Task: estimate the DFT-HSE06 result for InSc$_3$N$_4$ (space group Pmm2, orthorhombic) (+2% biaxial strain parallel to (001)).
Answer: calculated band gap 2.38 eV

Task: estimate the DFT-PBE result for Hf$_2$BO (space group R$\bar{3}$m, rhombohedral) (at the lattice parameters of Hf$_2$CO).
Answer: calculated band gap 0.00 eV

Q: What does HSE03 give for Sn3Ge3N8 (space group Pm) (+2.25% biaxial strain in the (001) plane)?
A: The calculated band gap is 1.79 eV.

Task: estimate the HSE06@PBE result for Li2S (space group Fm-3m) (on the lattice of Li2Se).
Answer: calculated band gap 4.36 eV

Task: estimate the optB88-vdW result for BiSc3Se2Te4 (space group R3m).
Answer: calculated band gap 0.39 eV

Task: estimate the HSE06@PBE result for Cd$_3$ZnS$_4$ (space group P3m1, trigonal) (-1.2% biaxial strain parallel to (0001)).
Answer: calculated band gap 2.32 eV

Q: What does DFT-PBEsol give for CdZrO$_3$ (space group R3c, rhombohedral) (+3% axial strain along [1$\bar{1}$00] at fixed cross-section)?
A: The calculated band gap is 2.38 eV.

Experiment gives In0.5Ga0.5N (alloy, wurtzite, P63mc) a band gap of 1.75 eV (film, 295 K, optical absorption).
Task: estimate the DFT (LDA) result for InGaN$_2$ (space group Cm, monoclinic) (-0.75% biaxial strain parallel to (010)).
Answer: calculated band gap 0.66 eV

Task: estimate the GW (G0W0@PBE) result for MgLaScO4 (space group I4mm) (at 8 GPa).
Answer: calculated band gap 4.21 eV

In experiments on GaP (F-43m), the band gap is 2.25 eV (p-type).
Task: estimate the GW (G0W0@PBE) result for GaP (space group R$\bar{3}$m, rhombohedral) (+3.6% biaxial strain parallel to (0001)).
Answer: calculated band gap 1.21 eV

Task: estimate the DFT-PBEsol result for TiS (space group P-6m2) (+2% uniaxial strain along [0001]).
Answer: calculated band gap 0.00 eV

Experimentally, Cs2PtI6 (Fm-3m) has an optical gap of 1.3 eV (powder, UV-vis-NIR with integrating sphere).
Task: estimate the LAK result for Cs2PtI6 (space group Fm-3m).
Answer: calculated band gap 0.93 eV